r2SCAN predicts that ferroelectric sodium nitrite has a mean atomic volume of 12.9 Å³/atom. Measurements on it find a volume of 13.00 Å³/atom (30 K, diffraction).

r2SCAN gives Ba3 O12 Re2 Sr1 Ti2 in P6_3/mmc a mean atomic volume of 13.0 Å³/atom.

PBE predicts that Ga2 Mo4 Ni3 in I4/mmm has a mean atomic volume of 14.0 Å³/atom.

r2SCAN gives SrFeH8 in I-4m2 a mean atomic volume of 8.1 Å³/atom.

PBE gives sodium bifluoride (NaHF2) in R-3m a mean atomic volume of 12.5 Å³/atom. In the lab, NaHF2 (R-3m) shows a volume of 11.98 Å³/atom (diffraction).

r2SCAN gives strontium zirconate (SrZrO3) in Imma a mean atomic volume of 13.9 Å³/atom. In experiments on SrZrO3 (Pnma), the volume is 13.79 Å³/atom (diffraction).

r2SCAN+U predicts that F4 Mn1 Na2 O1 in Immm has a mean atomic volume of 14.1 Å³/atom.

r2SCAN gives Nb4 Ni1 P1 in P4/mcc a mean atomic volume of 15.6 Å³/atom.

PBEsol predicts that V5Sn3Sb in P63/mcm has a mean atomic volume of 16.9 Å³/atom.

r2SCAN predicts that tetragonal europium orthoniobate has a mean atomic volume of 12.9 Å³/atom.

r2SCAN predicts that Bi1 Mg2 Ni3 in P6_3/mmc has a mean atomic volume of 15.7 Å³/atom.

PBE gives Cr1 F4 Na2 in P2_1/c a mean atomic volume of 13.6 Å³/atom. In experiments on it, the volume is 12.92 Å³/atom (diffraction).